Computed values

HSE06 predicts that orthorhombic potassium cuprate(III) [Cmcm] has a cell volume per atom of 18 Å³/atom. As measured, it has a volume of 17.33 Å³/atom (diffraction). r2SCAN+rVV10 gives trigonal Ac1 Cl6 Lu1 [P3] a cell volume per atom of 27 Å³/atom. r2SCAN predicts that hexagonal Co3 Tc1 [P63/mmc] has a cell volume per atom of 11 Å³/atom. r2SCAN predicts that orthorhombic As2 Hf1 Ti3 [Pmn21] has a cell volume per atom of 17 Å³/atom. r2SCAN+rVV10 gives Gd2CuGe6 [C2/m] a cell volume per atom of 19 Å³/atom. PBE+U gives monoclinic Ba2 Co1 O7 Si2 [C2/c] a cell volume per atom of 15 Å³/atom. Measurements on Ba2 Co1 O7 Si2 (C2/c) find a volume of 14.91 Å³/atom (diffraction). PBE gives cubic antiperovskite potassium auride oxide a cell volume per atom of 30 Å³/atom. Experimentally, it has a volume of 28.78 Å³/atom (diffraction). r2SCAN gives rhombohedral Ac1 I1 S1 [R-3m] a cell volume per atom of 40 Å³/atom. r2SCAN predicts that monoclinic Co1 O4 Sr2 [P21] has a cell volume per atom of 16 Å³/atom. r2SCAN gives tetragonal lithium magnesium orthosilicate [I-4] a cell volume per atom of 10 Å³/atom. Experimentally, Li2MgSiO4 (P21/c) has a volume of 10.51 Å³/atom (diffraction). r2SCAN+U predicts that trigonal manganese monoxide [P3] has a cell volume per atom of 14 Å³/atom. In experiments on MnO (Fm-3m), the volume is 10.96 Å³/atom (diffraction). PBE0 predicts that cubic magnesium nitrate [Pa-3] has a cell volume per atom of 12 Å³/atom. r2SCAN+U gives trigonal Cr3 Cs1 O8 [P-3m1] a cell volume per atom of 17 Å³/atom. In experiments on Cr3 Cs1 O8 (Pnma), the volume is 15.12 Å³/atom (diffraction). r2SCAN+U predicts that Cd4Fe16V3O32 [R3m] has a cell volume per atom of 12 Å³/atom. r2SCAN gives monoclinic Hf2 La1 O8 Ta1 [P2] a cell volume per atom of 13 Å³/atom. HSE06 predicts that TlCN [P4/nmm] has a cell volume per atom of 21 Å³/atom. r2SCAN predicts that hexagonal P1 Pt1 Y1 [P63/mmc] has a cell volume per atom of 19 Å³/atom. r2SCAN gives triclinic As4 Se5 Te1 [P1] a cell volume per atom of 32 Å³/atom. PBE predicts that tetragonal Bi1 Te1 Th1 [I4/mmm] has a cell volume per atom of 31 Å³/atom. r2SCAN predicts that tetragonal Cu1 Mn2 N1 Te1 [P4/mmm] has a cell volume per atom of 15 Å³/atom. PBE gives monoclinic cesium hexachlorobismuthate(III) [P21/c] a cell volume per atom of 41 Å³/atom. When Cs3BiCl6 (C2/c) is measured, the volume is 36.04 Å³/atom (diffraction). r2SCAN predicts that orthorhombic Fe1 Mn1 Si1 [Pnma] has a cell volume per atom of 12 Å³/atom. PBE predicts that triclinic Cd1 Cr2 O5 [P-1] has a cell volume per atom of 12 Å³/atom. r2SCAN predicts that hexagonal Sn1 Ti1 Zr1 [P63/mmc] has a cell volume per atom of 20 Å³/atom.